Calculated properties

At the HSE06 hybrid DFT level, a neutral missing Fr atom (4-fold site) in Fr$_4$IrO$_4$ [No. 12] (calculated in a cell of 36 atoms) (remark: not the ground state) shows a calculated largest eigenvalue gap in the neighborhood of the Fermi level of 1.021 eV, a net spin magnetic moment per cell of 11 μ_B and a largest on-site spin moment of 1.714 μ_B. At the r2SCAN meta-GGA level, ordered InSe$_{0.125}$S$_{0.875}$ [No. 6] shows a calculated largest eigenvalue gap in the neighborhood of the Fermi level of 1.638 eV and a calculated energy gap between occupied and unoccupied states of 1.638 eV. According to HSE06 hybrid DFT, K$_2$AgSb [No. 63] has a calculated largest eigenvalue gap in the neighborhood of the Fermi level of 1.682 eV and a calculated energy gap between occupied and unoccupied states of 1.682 eV. According to mBEEF, Br substituting for Se (site 2 of 3) in La3CuSiSe7 [P63] (1 in 14) has a calculated largest eigenvalue gap in the neighborhood of the Fermi level of 2.078 eV and a calculated energy gap between occupied and unoccupied states of 0.000 eV. At the PBE0 level, a neutral Ge-on-Sn antisite (site 1 of 2) in Sn$_2$Ge$_6$Se$_7$Te [No. 6] (calculated in a cell of 32 atoms) shows a calculated largest eigenvalue gap in the neighborhood of the Fermi level of 1.827 eV and a calculated energy gap between occupied and unoccupied states of 1.827 eV. At the r2SCAN meta-GGA level, B$_4$N$_3$P [No. 38] shows a calculated largest eigenvalue gap in the neighborhood of the Fermi level of 0.739 eV and a calculated energy gap between occupied and unoccupied states of 0.739 eV. At the HSE06 hybrid DFT level, substitutional Bi on the Se site (site 3 of 3) in Pb$_4$SnS$_2$Se$_3$ [No. 160] (1 of 12 replaced) shows a calculated largest eigenvalue gap in the neighborhood of the Fermi level of 0.322 eV and a calculated energy gap between occupied and unoccupied states of 0.000 eV. According to r2SCAN+rVV10, disilver trioxide (Ag$_2$O$_3$) [No. 43] has a calculated largest eigenvalue gap in the neighborhood of the Fermi level of 0.671 eV and a calculated energy gap between occupied and unoccupied states of 0.671 eV. At the HSE06 hybrid DFT level, substitutional P on the Bi site in tetragonal zircon bismuth orthovanadate [No. 141] (1 of 6 replaced) shows a calculated largest eigenvalue gap in the neighborhood of the Fermi level of 2.973 eV and a calculated energy gap between occupied and unoccupied states of 2.973 eV. According to HSE06+D3(BJ), Bi substituting for Te (site 2 of 2) in TeS [P212121] (1 in 16) has a calculated largest eigenvalue gap in the neighborhood of the Fermi level of 1.095 eV and a calculated energy gap between occupied and unoccupied states of 0.000 eV. Experimentally, ScVO4 (I41/amd) has an optical gap of 3.49 eV (77 K, lowest band of the luminescence excitation spectrum). At the SCAN0 level, scheelite-type scandium orthovanadate [No. 88] shows a calculated largest eigenvalue gap in the neighborhood of the Fermi level of 5.009 eV and a calculated energy gap between occupied and unoccupied states of 5.009 eV. According to TM, substitutional Sb on the Bi site in CaBiS$_2$Cl [No. 12] (1 of 6 replaced) has a calculated largest eigenvalue gap in the neighborhood of the Fermi level of 2.034 eV and a calculated energy gap between occupied and unoccupied states of 2.034 eV.